Q: What does r2SCAN meta-GGA give for a (0001)-oriented surface of rhombohedral Li₅MgIn₂ (space group R3̄m)?
A: The work function is 3.0 eV.

Task: estimate the r²SCAN+rVV10 result for monoclinic gallium(III) telluride (space group Cc).
Answer: volume 31 Å³ per atom

Q: What does r²SCAN+rVV10 give for a (211)-oriented surface of tetragonal Hg₈Bi (space group I4/mmm)?
A: The surface energy is 0.4 J/m².

Task: estimate the Boltzmann equation in the hybrid HSE06+D3 result for trigonal InSiS₃ (space group P3̄1m) (temperature: 300, grain: 100).
Answer: mean lattice thermal conductivity at 300 K by the Boltzmann equation in HSE06 5.49 W/(m K), lattice thermal conductivity in its worst direction at 300 K by the Boltzmann equation in HSE06 2.74 W/(m K), ratio of the best direction's lattice thermal conductivity to the worst's at 300 K by the Boltzmann equation in HSE06 2.51, mean width of the phonons, as a share of their frequency, at 300 K by the Boltzmann equation in HSE06 1.97 %, share of the lattice thermal conductivity that is tunnelling between modes at 300 K by the Boltzmann equation in HSE06 2.93 % and mean lattice thermal conductivity in grains of 100 nm at 300 K by the Boltzmann equation in HSE06 2.89 W/(m K)

Q: What does G0W0@r²SCAN (with r²SCAN's spin-orbit coupling added) give for Li2InAlTe4 (space group I-4)?
A: The calculated least direct gap by G0W0 with spin-orbit coupling is 2.97 eV and the calculated excess of the least direct gap over the band gap by G0W0 with spin-orbit coupling is 0.06 eV.

Task: estimate the HSE06 hybrid DFT result for WZ indium phosphide.
Answer: calculated band gap 1.5 eV
Experimentally, InP (P63mc) has a band gap of 1.42 eV (nanostructure, 300 K, photoluminescence).

Task: estimate the TASK result for cubic YSGG (space group Ia3̄d).
Answer: calculated excess of the least direct gap over the band gap in TASK 0.00 eV

Task: estimate the HSEsol result for monoclinic LiGaSn₂Se₆ (space group Cc) (remark: without LO-TO splitting).
Answer: highest zone-center phonon 280 cm⁻¹